Calculated properties

compound, symmetry, case, experiment, theory, remark, result
PtF₂Br₂, "Cmmm, no. 65", -, -, HSE06+D3(BJ), -, calculated energy gap 1.54 eV
V₃Cu₅, "Amm2, no. 38", -, -, PBEsol+DMFT, -, maximum long-time d-shell magnetic moment in the paramagnetic phase 1.782 μ_B; largest instantaneous d-shell magnetic moment 2.513 μ_B
NaS, "P-1, no. 2", keeping the NaSe lattice, -, evGW@r2SCAN, -, calculated energy gap 4.72 eV
Cu₂ZnHfS₄, "I-42m, no. 121", "(001) biaxial strain, ε = +1.6%", -, DFT-PBEsol, without LO-TO splitting, highest Γ-point phonon frequency 364 1/cm
InAlPAs, "P222₁, no. 17", -, -, LAK, doubtful: it includes the strain energy of another functional's geometry, formation energy from the elements -0.53 eV atom⁻¹
NbSn, P213, -, -, optB88-vdW, -, average volume per atom 20.7 Å³/atom
Ba₂SrMg₂As₄, "C2/m, no. 12", -, -, PET-OMat-S (machine-learned potential), -, average volume per atom 29.1 Å³/atom
InGaY4As6, Cm, -, -, MACE-MPA-0 (machine-learned potential), -, average volume per atom 29.3 Å³/atom
AlCuZn₂, "P6₃/mmc, no. 194", -, -, DFT-PBEsol, -, average DOS within approximately ±0.2 eV of the Fermi level 0.307 states/eV per atom
Y₃MoO₆, "R-3, no. 148", -, -, DFT-PBEsol, -, formation energy from the elements -3.08 eV atom⁻¹
Hf4Mo, I4/m, -, -, vdW-DF3-opt1, -, average volume per atom 20.1 Å³/atom
W₃MoSe₂Te₆, "P3m1, no. 156", under uniaxial strain of +2.4% in the [1-100] direction, -, rVV10, -, lowest optical-branch frequency at the BZ center (negative for an imaginary mode) 14.41 1/cm
GaBr2I, C2/m, -, -, r2SCAN+D3(BJ), doubtful, orientationally averaged effective hole mass (harmonic average) 8.882 m0
Sc₃Sn, "P6₃/mmc, no. 194", -, -, DFT (LDA), without LO-TO splitting, highest Γ-point phonon frequency 255 1/cm
MgPtPdAl, "F-43m, no. 216", -, -, SevenNet-l3i5 (machine-learned potential), without LO-TO splitting, highest Γ-point phonon frequency 267 1/cm
InSbO₄, "C2/m, no. 12", -, -, DFT-r2SCAN, -, formation energy from the elements -1.58 eV atom⁻¹
HfPd₄Au, "F-43m, no. 216", -, -, OFR2, -, average DOS within approximately ±0.2 eV of the Fermi level 0.407 states/eV per atom
Nb₂MoRu, "Fm-3m, no. 225", -, -, DFT-r2SCAN, without LO-TO splitting, highest Γ-point phonon frequency 230 1/cm
TiO₂, "P3₂21, no. 154", -, "TiO2 (anatase, I41/amd): band gap 3.2 eV (bulk)", DD-PBE0, -, calculated energy gap 6.01 eV
CsSbCl₆, "R-3, no. 148", -, -, WC, -, average volume per atom 30.6 Å³/atom
MgCu₂In₂S₅, "Cm, no. 8", "(010) biaxial strain, ε = +4.5%", -, DFT-r2SCAN, doubtful: the gap is so narrow that the bands may be crossed or inverted, calculated energy gap 0.07 eV
Ti2NiSi2, P4/mbm, -, -, PET-OMat-S (machine-learned potential), -, C44 124.0 GPa; Poisson's ratio from the Hill-averaged bulk and shear moduli 0.237; longitudinal sound velocity vl (polycrystalline) 7.500 km/s; transverse elastic wave velocity in the polycrystal 4.401 km/s; θD^el 603.0 K
Ba₂OTe, "P4/nmm, no. 129", -, "volume 31.49 Å³/atom (200 K, diffraction)", DFT-r2SCAN, -, average volume per atom 32.3 Å³/atom
BeZn₄S₅, "I-4m2, no. 119", "(001) biaxial strain, ε = +1.2%", -, r2SCAN+D3(BJ), -, mean electronic dielectric constant ε∞ 5.334; zero-frequency electronic refractive index (directional average) 2.309; Δn (ne − no) -0.006